Calculated properties

rhombohedral MgPSe3 (R-3) by HSE06+D3(BJ) → theoretical band gap 3.04 eV
La8As4Sb3P (I4/mmm), +4.5% uniaxial strain along [001] by r2SCAN → theoretical band gap 0.00 eV
orthorhombic Ag2Se (Cmcm) by HSE06 → theoretical band gap 1.35 eV [lab value: Ag2Se (P212121): band gap = 0.08 eV (293 K)]
orthorhombic Ba2MnSe4 (Fmmm), -3% strain along [100], no Poisson relaxation by HSE06 (remark: not the ground state) → theoretical band gap 0.00 eV
Heusler MnCo2Ge, +3% biaxial strain parallel to (001), zero out-of-plane strain by LDA → theoretical band gap 0.00 eV [lab value: unstrained MnCo2Ge (L21 Heusler, Fm-3m): band gap = 0 eV (metallic, no gap)]
rhombohedral AlGa4NP4 (R3m), -4.5% biaxial strain parallel to (0001), zero out-of-plane strain by HISS → theoretical band gap 1.26 eV
orthorhombic Fe7Co2Al3 (Immm), Immm ordering, 33% unlike pairs by HSE06 → theoretical band gap 0.00 eV
monoclinic HgN3 (P21/c), at 2 GPa by B1WC → theoretical band gap 3.25 eV
CsCaSbCl6 (P312) by HSE06 → theoretical band gap 4.44 eV
AlB2-type TiB2 (P6/mmm), +2.4% uniaxial strain along [11-20] by HSE06 → theoretical band gap 0.00 eV [lab value: unstrained TiB2 (P6/mmm): band gap = 0 eV (a metal, no gap)]
tetragonal Cs2TaOBr5 (I4mm), at 3 GPa by ωB97X → theoretical band gap 7.66 eV
rhombohedral NiPbH6 (R-3m) by r2SCAN → theoretical band gap 2.64 eV
orthorhombic BaYCuS2Te (Cmcm), keeping the BaLaCuS2Te lattice by r2SCAN → theoretical band gap 0.96 eV
orthorhombic Ba4YSbO8 (Cmmm) by HSE06 → theoretical band gap 4.72 eV
tetragonal SrLa3Mg4 (P4/mmm) by PBEsol+U → theoretical band gap 0.00 eV
orthorhombic Cr3Fe (Cmcm), (001) biaxial strain, ε = -1.6% by PBEsol → theoretical band gap 0.00 eV